{"formula": "Al6Ga2GdLa", "sg": "No. 38", "xc": "DFT (r2SCAN)", "E_mix (ref. LaGaAl3 and GdGaAl3, both I4mm) [meV per atom]": 2.831, "Poisson's ratio νH in the Hill approximation": 0.332, "polycrystalline longitudinal sound velocity [km s⁻¹]": 4.865, "transverse acoustic velocity vT in polycrystalline form [km s⁻¹]": 2.440, "θD from elastic constants [K]": 299.7}
{"formula": "hexagonal iron germanide", "case": "-3% biaxial strain in the (10-10) plane", "xc": "DFT-PBEsol", "volume per atom [A^3/atom]": 13.3, "experiment": "unstrained FeGe (P213): volume = 12.89 Å³/atom (diffraction)"}
{"formula": "Mg2C3 (magnesium sesquicarbide)", "sg": "No. 58", "case": "+2.25% shear strain between [001] and [010]", "xc": "DFT (r2SCAN)", "E_strained − E_unstrained [meV per atom]": 0.541, "σ_shear [GPa]": 0.616}
{"formula": "Cu3Pt", "sg": "Pmm2", "xc": "DFT (r2SCAN)", "density [g/cm³]": 12.69, "mean nearest-neighbour (NN) spacing [angstrom]": 2.555, "a [angstrom]": 2.769, "cell length b [angstrom]": 4.214, "cell parameter along the c axis [angstrom]": 4.327, "Pt-site bond length averaged over the 12 nearest neighbours [angstrom]": 2.622}
{"formula": "ordered Ga0.125Al0.875Sb", "sg": "No. 156", "xc": "DFT-PBEsol", "hole effective mass (harmonic mean over directions) [mₑ]": 0.175, "G_VRH [GPa]": 28.57, "aggregate Young's modulus Y (VRH) [GPa]": 72.76, "elastic stiffness c11 [GPa]": 95.87, "elastic stiffness c12 [GPa]": 36.67}
{"formula": "GaNbSc", "sg": "No. 129", "xc": "DFT-PBEsol", "lowest optical-branch frequency at the BZ center (negative for an imaginary mode) [cm⁻¹]": 107.4}
{"formula": "VKTe3", "sg": "No. 20", "xc": "DFT-PBEsol", "remark": "without LO-TO splitting", "highest-frequency Γ mode without LO–TO splitting [cm⁻¹]": 304}
{"formula": "Rb2MgSiS4", "sg": "I-42m", "xc": "DFT-PBEsol", "remark": "without LO-TO splitting", "highest-frequency Γ mode without LO–TO splitting [cm⁻¹]": 502}